DFT results

formula  symmetry  system  expt.  theory  remark  result
Ta4N3  No. 139  Ta vacancy hopping, an ordered alloy, self-diffusion, rich limits set by the pure elements or spontaneous vacancies, ignoring other compounds  -  PBEsol on r2SCAN geometries  the same calculation in r2SCAN missed its lab check; diffusion in real samples may be far faster  activation energy of diffusion with equilibrium vacancies, Ta-rich 4.56 eV; activation energy of diffusion with equilibrium vacancies, N-rich 3.55 eV
AlN(0001) surface terminated by NH2 on three quarters of the top Al and by NH3 on the remaining quarter  -  reaction Ru(PhEt)(Et-chd) → Ru(PhEt)* + Et-chd (Ru(PhEt)(Et-chd) = (1-ethyl-1,4-cyclohexadiene)(ethylbenzene)ruthenium), 10 Pa gas pressure, 1.00 nm² cell  -  transition-state theory on rev-vdW-DF2//r2SCAN+rVV10  this method missed its lab check on sticking probabilities; a lower path may exist; an upper limit; crowded by its periodic images; from a constrained structure, not a true saddle; the polar slab has an unscreened field; with estimated vibrations  Ea(from adsorbed state, 250 °C) in the Arrhenius rate law 2.22 eV; decadic logarithm of the rate coefficient in s⁻¹ for reaction out of the adsorbed state at 250 °C -10.9
a regular Si-O bond near the interface of amorphous La2O3 on amorphous SiO2  -  2.7 Å into the amorphous SiO2 from interface 1, total charge 0, reaction: Si-O + H2O → Si-OH + H-O  -  RPBE  one path at one site in one model; not checked against measurements  EFS − EIS -1.41 eV
amorphous form of InGaZnO4  -  In atom (bonded to 5 O and 1 H; to 5 O without the defect; 1.97 Å from the defect) at interstitial H (charge -1; as H on metal; nearest metals In at 1.9 Å, In at 2.0 Å, Zn at 3.3 Å, Zn at 3.3 Å and Ga at 3.3 Å)  -  r2SCAN meta-GGA  such values missed their lab check, which had only other elements; a learned potential made the glass; usually not the lowest form at this charge  ¹¹⁵In C_Q 195 MHz; ηQ 0.22
baddeleyite-type HfO2  -  Cu replacing Hf, charge -3, atom: O with 3 Hf at 2.04 to 2.15 Å, 3.1 Å from the defect  -  r2SCAN ΔSCF  such values missed their lab check  ΔEB(O 1s) relative to the same site in the perfect lattice -1.37 eV; O 1s core-level binding energy shift relative to the average over O sites in the perfect crystal -1.13 eV; initial-state component of the oxygen 1s XPS chemical shift, referenced to the same crystallographic site in the defect-free host -1.32 eV; final-state term of the O 1s CLS (referenced to the equivalent site in the defect-free bulk) -0.05 eV
initially bare Ge(100), with buckled dimers (p(2×2)), after adsorbing 12.5 O per nm²  -  1.28 nm² cell  -  r2SCAN+rVV10  a rebuilt layer, which a real surface needn't reach  mean net Bader charge on added O coordinated to 2 Ge and lying more than 0.6 Å below at least one of them -1.28 e; average O-Ge bond length for added O bonded to 2 Ge (at least one of them more than 0.6 Å above the O) 1.783 Å
gaseous SiCl(OEt)⁺  -  doublet, cation of: chloro(ethoxo)silicon  -  ωB97X-D3(BJ)  -  vibrational zero-point energy 1.989 eV
antipolar orthorhombic (Pbca) ZrO2 with Sn on 6.25% of the cation sites and uncompensated vacancies on 1.56% of the O sites  -  stress-free, one quasi-random Zr30Sn2O63 cell  -  r2SCAN+rVV10  not checked against measurements  pseudocubic lattice parameter, shortest axis 5.021 Å; second-longest pseudocubic lattice parameter 5.095 Å; length of the longest pseudocubic cell edge 5.264 Å
pristine Mo(110)  -  reaction [CH3S]* + MoO2Cl2 → Cl* + [CH3S]MoO2Cl at a full inhibitor layer of methanethiol (bound by MeSH → CH3S* + ½ H2; 7.8 per nm²), 10 Pa gas pressure, 1.54 nm² cell  -  transition-state theory on r2SCAN+rVV10  not checked against measurements; an unconfirmed saddle; the adsorbed precursor is ionized, so this holds only at about one per cell; with estimated vibrations  log10 of the frequency factor for reaction of the adsorbed molecule in s⁻¹ at 400 °C 11.5; decadic logarithm of the rate coefficient in s⁻¹ for reaction out of the adsorbed state at 400 °C -3.2
the reaction CH2CCH2* → CH2C* + CH2* on Cu(111)  -  -  -  optB88-vdW//rev-vdW-DF2  not checked against measurements  reaction energy E_rxn, non-interacting separate adsorbates 1.10 eV
the gas-phase dissociation Zn(NiPr2)⁻ → Zn + NiPr2⁻  -  -  -  ωB97M-V//ωB97X-D3(BJ)  not checked against measurements  E_diss at 0 K 1.03 eV
the reaction H2* + O* → OH* + H* on Mo/N-terminated β-Mo2N(001)  -  -  -  harmonic transition-state theory on rev-vdW-DF2  this method missed its lab check on barriers  log10 of the site-normalized forward rate constant in s⁻¹ at unit coverages, 200 °C 7.3; log10 of the site-normalized forward rate constant in s⁻¹ at unit coverages, 300 °C 8.2; log10 of the site-normalized forward rate constant in s⁻¹ at unit coverages, 400 °C 8.9; 300 °C reverse rate constant per site at unit coverages, log10(k/s⁻¹) 8.2
beta-MoB  -  unit cell chosen so that c < a < b  a = 3.142, b = 8.496, c = 3.072 Å (on the paper's own axes)  RPBE  -  unit-cell edge length a 3.172 Å; lattice parameter b 8.560 Å; length of lattice vector c 3.102 Å
an O vacancy in amorphous In-Zn oxide (In:Zn = 2:1)  -  168-atom sample no. 8  -  DD-PBE0  a learned potential made the glass; not checked against measurements  CTL (+2/0) depth from the CBM, most stable site at each charge -0.45 eV
In-Ga-Zn oxide (amorphous, 1:2:1 metal atomic ratio)  -  O atom (neighbours Ga at 1.82 Å (which has 4 O), Ga at 2.02 Å (4 O), In at 2.12 Å (5 O); 2.57 Å from the defect) at interstitial H (charge -1; as H on metal; nearest metals Ga at 1.6 Å, Ga at 2.4 Å, Ga at 2.7 Å, Ga at 2.8 Å and Zn at 3.4 Å)  -  HSE06 ΔSCF on r2SCAN geometries  not checked against measurements; a learned potential made the glass; usually not the lowest form at this charge; without the cell's charged background, about 0.2 eV higher per unit of positive charge  O 1s core-level binding energy shift relative to the O average in the defect-free film -0.15 eV
Ru  No. 194  Mo solute atom at an Ru lattice site near the I2 SF on (0001)  -  PBEsol on r2SCAN geometries  not checked against measurements  ΔE_seg (site adjacent to the fault plane, nearest position, negative = segregation favored) -0.047 eV
reaction Ir(Me-amd)* + O* → Ir* + CH3NC(CH3)(O)NCH3* on Ir(111)  -  Me-amd: N,N'-dimethylacetamidinate  -  harmonic transition-state theory on r2SCAN+rVV10//rev-vdW-DF2  the same calculation in rev-vdW-DF2 missed its lab check on barriers; the saddle is only one stage's, and another may be higher; DFT didn't follow the whole path  log10 of the site-normalized forward rate constant in s⁻¹ at unit coverages, 200 °C -6.4; log10 of the site-normalized forward rate constant in s⁻¹ at unit coverages, 300 °C -3.4; log10 of the site-normalized forward rate constant in s⁻¹ at unit coverages, 400 °C -1.4; 300 °C reverse rate constant per site at unit coverages, log10(k/s⁻¹) 8.9
hcp Cd  No. 194  relaxed using the r2SCAN functional  -  r2SCAN + spin-orbit coupling + Boltzmann transport with a constant relaxation time  the same calculation in r2SCAN missed its lab check on Hall coefficients for a constant mean free path; the mean Hall coefficient's sign depends on the scattering that is assumed  ordinary Hall effect (OHE) coefficient in a weak a-axis magnetic field at 295 K (negative for electrons) -0.966 ×10⁻¹⁰ m³/C; low-field ordinary Hall coeff. (295 K, B ∥ c, n-type negative) 1.39 ×10⁻¹⁰ m³/C; low-field ordinary Hall constant at 295 K, averaged over field directions (positive if hole-like) -0.180 ×10⁻¹⁰ m³/C
NH3 adsorbed on Si/Ti-terminated Ti5Si3(0001)  -  -  -  rev-vdW-DF2  this method missed its lab check on binding energies; the program warned about an electronic state  ΔG_ads (harmonic approximation, 200 °C, 10 Pa) -0.11 eV; ΔG_ads (harmonic approximation, 300 °C, 10 Pa) 0.11 eV; ΔG_ads (harmonic approximation, 400 °C, 10 Pa) 0.33 eV
beta-Ga2O3  No. 12  C replacing O, charge +1, spin 1/2, on the O site with 3 Ga at a mean 1.87 Å, about Cs symmetry, nucleus: O with 1 C at 1.45 Å and 2 Ga at 1.99 to 2.00 Å, 1.45 Å from the atom with the most spin  -  r2SCAN on HSE06 geometries  this charge is never the stable one  nuclear quadrupole coupling constant of ¹⁷O -7.41 MHz; net spin within the atom's Voronoi cell 0.062 electrons
single gas-phase pair of neutral Rh and Ta atoms  -  state: lowest found, energy reference: free atoms  -  scalar-relativistic MP2  not checked against measurements  energy relative to the separated atoms at R = 0.4 Å 7437.1 eV; energy relative to the separated atoms at R = 0.45 Å 5162.1 eV; energy relative to the separated atoms at R = 0.5 Å 3622.8 eV; energy relative to the separated atoms at R = 0.6 Å 1923.7 eV; energy relative to the separated atoms at R = 0.7 Å 1090.0 eV; energy relative to the separated atoms at R = 0.9 Å 366.0 eV
gaseous MoOF  -  name: fluorooxomolybdenum  -  ωB97X-D3(BJ)  -  d(Mo–O) 1.663 Å; d(Mo–F) 1.887 Å; F-Mo-O bond angle 140 deg
Mo3Si  No. 223  boron displaced off-center from the molybdenum lattice site  -  r2SCAN meta-GGA  not checked against measurements  formation energy relative to the most stable B site in the extreme Mo-rich limit, where a native defect has zero formation energy 2.95 eV; formation energy relative to the most stable B site in the extreme Si-rich limit, where a native defect has zero formation energy 0.00 eV; formation energy above that of the most favorable B site, for chemical potentials at the middle of their allowed range 1.00 eV
a-Al2O3 with a surface OH coverage of 7.2 per nm²  -  reaction SiMe2(tBu)(NMe2) → SiMe2(tBu)* + NMe2* (SiMe2(tBu)(NMe2) = (tert-butyl)(dimethylamino)dimethylsilane), slab cell with a surface area of 1.11 nm²  -  r2SCAN+rVV10  this method missed its lab check on barriers; a lower path may exist; one patch of a glass that a learned potential made; other bonds change too; the slab has a lower form  transition-state energy relative to the adsorbed state 2.09 eV; ΔETS (vs. separated reactants) 1.01 eV
the gas-phase reaction Ti(NMe2)4 → TiH(NMe2)3 + MeN=CH2  -  -  -  ωB97M-V//PBE0-D3(BJ)  not checked against measurements  single-step barrier height in enthalpy at 298 K 196.7 kJ mol⁻¹; ΔG‡ (298 K, 1 bar), one step 200 kJ mol⁻¹; ΔG‡ (500 K, 1 bar), one step 201 kJ mol⁻¹; ΔG‡ (700 K, 1 bar), one step 201 kJ mol⁻¹
Ti(N(CH3)2)2(HCl)(NH)Cl adsorbed on N/Ti-terminated TiN(100)  -  -  -  rev-vdW-DF2  this method missed its lab check  formation energy (reference states: Ti(s), CH4(g), NH3(g), HCl(g), H2(g)) -2.63 eV
single gas-phase pair of neutral Ne and Ti atoms  -  lowest state identified, spin-unrestricted SCF  -  scalar-relativistic r2SCAN  -  expectation value of the total spin-squared operator S² at r = 0.4 Å 0.00; expectation value of the total spin-squared operator S² at r = 0.45 Å 0.68; expectation value of the total spin-squared operator S² at r = 0.5 Å 2.00; expectation value of the total spin-squared operator S² at r = 0.6 Å 2.00; expectation value of the total spin-squared operator S² at r = 0.7 Å 2.00; expectation value of the total spin-squared operator S² at r = 0.8 Å 2.11
amorphous In-Ga-Zn oxide (In:Ga:Zn = 1:1:2)  -  O atom (bonded to 1 In, 1 Ga and 2 Zn at 1.92 to 2.19 Å), defect-free, quenched sample 1  -  r2SCAN with semicore states  such values missed their lab check; a learned potential made the glass  nuclear quadrupole coupling constant C_Q of ¹⁷O 2.39 MHz
gaseous MoCl2(OMe)  -  name: dichloro(methoxo)molybdenum  -  binary-encounter-Bethe (BEB) theory on Hartree-Fock orbitals with an ωB97M-V threshold  not checked against measurements; Hartree-Fock's electronic state may differ from DFT's  total electron impact ionisation cross-section at 70 eV 14.3 Å²; total electron impact ionisation cross-section at 100 eV 14.1 Å²; total electron impact ionisation cross-section at 200 eV 11.3 Å²; total electron impact ionisation cross-section at 500 eV 6.73 Å²; total electron impact ionisation cross-section at 1000 eV 4.10 Å²
CHNC(CH3)NC* + O* → CNC(CH3)NC* + OH* on Rh(111)  -  -  -  optB88-vdW//rev-vdW-DF2  the same calculation in rev-vdW-DF2 missed its lab check  energy barrier measured from the isolated adsorbed reactants 1.54 eV
α-cristobalite SiO2(101) with an F coverage of 4.9 nm⁻²  -  ligand transfer F* + AlCl(CH3)2 → Cl* + AlF(CH3)2, which hands Cl to a top Si atom (originally bonded to 3 O and 1 F), A = 1.63 nm² per surface cell  -  rev-vdW-DF2//r2SCAN+rVV10  not checked against measurements; the by-product is still bonded  energy change from the separated reactants to the products as adsorbed, desorption not included 0.11 eV; energy change on desorption of the gaseous product 0.12 eV
O adatom layer on the (111) face of platinum  -  lateral cell area: 1.29 nm²  -  harmonic free energies on optB88-vdW//rev-vdW-DF2  rough, and ignores reactions  equilibrium surface density of the adlayer, 200 °C, 10 Pa O2 7.0 per nm²; equilibrium surface density of the adlayer, 300 °C, 10 Pa O2 4.7 per nm²; equilibrium surface density of the adlayer, 400 °C, 10 Pa O2 4.7 per nm²